Computed values

## Na3ScO3 (Pm-3m)
r²SCAN results
mean electron effective mass: 0.45 electron masses

## VZrCN (R-3m), on the lattice of VTiCN
r²SCAN results
resistivity from phonons at 300 K (in the basal plane): 69.33 μΩ cm
resistivity from phonons at 300 K (along c): 104.6 μΩ cm
electron-phonon coupling constant λ: 1.265
electrons' mean free path at 300 K: 2.222 nm

## YOs2P2 (No. 139)
r2SCAN+rVV10 results
density of states within about 0.2 eV of the Fermi level: 0.292 states/eV per atom

## ordered Cd0.25Hg0.5Mg0.25S (No. 8)
DD-r2SCANH results
theoretical band gap: 1.91 eV

## Fe3SnAl2 (No. 123)
GGA-PBEsol results
lowest optical phonon at the zone centre (negative if imaginary): 136.9 cm⁻¹

## Al2SiTe (I-42d)
PBEsol+D3(BJ) results
hole mass (harmonic mean over directions): 0.241 m_e

## Cu2HgGeTe3Se (Cm)
PET-MAD-S 1.6 (machine-learned potential) results
elastic Debye temperature: 196.2 K

## Ti3NbMoAl (I4/mmm)
GGA-PBEsol results
formation energy: -0.17 eV per atom

## AgCuAsO4 (No. 82), +3% shear strain between [100] and [001]
r²SCAN results
remark: doubtful: two programs disagree under PBEsol
shortest distance from O to its first shell of neighbours: 1.699 Å

## ordered TiCuSiAs0.5P0.5 (No. 99)
HSE results
density of states within about 0.2 eV of the Fermi level: 0.205 states/eV per atom
shear modulus (Hill average): 88.97 GPa
Young's modulus (Hill average): 220.5 GPa
elastic constant C11: 276.7 GPa
elastic constant C12: 103.0 GPa
elastic constant C13: 82.64 GPa

## CaInGeH (No. 156)
GGA-PBEsol results
mean electron effective mass: 0.25 electron masses

## PtCoNi2Si2 (No. 99), on the lattice of PtPdNi2Si2
SCAN results
theoretical band gap: 0.00 eV

## Au2CdGeS3Te (No. 8)
GGA-PBEsol results
volume: 23.6 Å³ per atom

## NiSi2 (No. 140)
GGA-PBEsol results
density of states within about 0.2 eV of the Fermi level: 0.299 states/eV per atom
Drude plasma energy (mean over directions): 5.247 eV
Drude plasma energy (in the basal plane): 5.539 eV
Drude plasma energy (along c): 4.610 eV
resistivity times mean free path, ρλ (mean over directions): 13.11 10⁻¹⁶ Ω m²
resistivity times mean free path, ρλ (in the basal plane): 12.01 10⁻¹⁶ Ω m²
observed: NiSi2 (Fm-3m): plasma energy 4.6 eV (Drude fit to optical constants); NiSi2 (Fm-3m): plasma energy 4.6 eV

## chalcopyrite Ga0.5Al0.5N
r²SCAN results
lattice constant a: 4.434 Å
lattice constant c: 8.877 Å
density: 4.747 g/cm³
mean distance to the nearest neighbour: 1.904 Å
shortest distance from N to its first shell of neighbours: 1.887 Å
longest distance from N to its first shell of neighbours: 1.956 Å

## Li2BaO2 (No. 164)
r²SCAN results
volume: 13.7 Å³ per atom

## SiC2As4 (Pn-3m)
PET-MAD-S 1.6 (machine-learned potential) results
remark: without LO-TO splitting
highest zone-center phonon frequency: 1111 cm⁻¹

## Mg3Ge2CN6 (No. 12)
HLE17 results
mean electron effective mass: 0.49 electron masses

## BaAsSi (No. 187)
GGA-PBEsol results
resistivity at 300 K: 75.2 μΩ cm

## InAlO3 (No. 31)
HLE17 results
mean electron effective mass: 0.45 electron masses

## Ca3Cd2Al (P4/mmm), on the lattice of Ca3Mg2Al
HSE results
theoretical band gap: 0.00 eV

## ordered Lu2Pt2Al0.5Ga0.5 (No. 12)
GGA-PBEsol results
density of states within about 0.4 eV of the Fermi level: 0.610 states/eV per atom
shear modulus (Hill average): 47.15 GPa
Young's modulus (Hill average): 126.5 GPa
highest zone-centre vibration of the computed cell: 360.4 cm⁻¹
energy of mixing from Lu2Pt2Al and Lu2Pt2Ga in the Immm structure: -1.850 meV/atom
Poisson's ratio (Hill average): 0.341

## Fe2AlSi (Fm-3m)
r²SCAN results
volume: 10.7 Å³ per atom

## YScO3 (No. 74)
DFT-LDA results
volume: 11.9 Å³ per atom